Formula & Symmetry & Functional & Volume per atom [Å³/atom] & observed \\
\hline
RbWOBr4 & C2/m & r2SCAN+rVV10 & 27 & - \\
Dy3GaO6 & Cmc21 & r2SCAN & 13 & volume 13.43 Å³/atom (diffraction) \\
bismuth nickelate (BiNiO$_3$) & No. 14 & r2SCAN & 11 & - \\
Ba$_8$O$_{24}$Ti$_7$Zr & No. 107 & HSE06 & 13 & - \\
CsCu$_2$Se$_3$ & No. 63 & r2SCAN+rVV10 & 26 & - \\
LuPaTc2 & Fm-3m & r2SCAN & 19 & - \\
ClCrO$_4$Sm & No. 12 & r2SCAN+rVV10 & 17 & - \\
lead metagermanate (PbGeO$_3$) & No. 148 & r2SCAN & 17 & volume 17.08 Å³/atom (293 K, diffraction) \\
Dy$_3$Nd & No. 194 & r2SCAN+rVV10 & 33 & - \\
Ba$_2$Fe$_6$O$_{11}$ & No. 58 & r2SCAN & 14 & volume 13.97 Å³/atom (diffraction) \\
Sc2Zr3N4 & C2/m & r2SCAN & 13 & - \\
Sn$_3$SrTe$_4$ & No. 166 & r2SCAN+rVV10 & 33 & - \\
rhombohedral CuLaO$_3$ & - & r2SCAN+rVV10 & 11 & volume 11.54 Å³/atom (diffraction) \\
MnPt$_4$ & No. 87 & r2SCAN & 15 & - \\
As$_2$Bi$_4$Se$_3$ & No. 164 & vdW-DF3-opt2 & 28 & - \\
Cu$_2$HgSSe$_3$Si & No. 31 & r2SCAN & 22 & - \\
2H-WSe2 & P63/mmc & r2SCAN+rVV10 & 21 & volume 20.15 Å³/atom (diffraction) \\
MnNb31N32 & Pm-3m & r2SCAN & 11 & - \\
O$_4$PtSn & No. 65 & HSE06 & 11 & - \\
Bi$_2$Ca$_2$SSr$_2$ & No. 139 & r2SCAN+rVV10 & 33 & - \\
AgAl$_{16}$Cu$_{15}$S$_8$Se$_{24}$ & No. 1 & B3LYP & 22 & - \\
LaN$_3$O$_3$SrTa$_2$ & No. 1 & r2SCAN+rVV10 & 13 & - \\
Ba2V2O5 & P4/mmm & r2SCAN & 14 & - \\
Ge$_2$MgNiO$_6$ & No. 15 & r2SCAN+U & 11 & - \\
B$_{90}$Hf$_{44}$Sr & No. 65 & r2SCAN & 10 & - \\
Ca$_2$P$_2$Sr & No. 164 & r2SCAN & 29 & - \\
Pd$_2$Rh & No. 139 & r2SCAN & 15 & - \\
Ga$_2$SSi & No. 115 & HSE06 & 22 & - \\
Bi$_2$In$_2$K & No. 187 & r2SCAN+rVV10 & 38 & - \\
MgO$_4$Te & No. 14 & HSE06 & 11 & - \\
VS3 & P21/m & r2SCAN+D4 & 18 & - \\
Co2IPr2 & P6_3/mmc & r2SCAN & 26 & - \\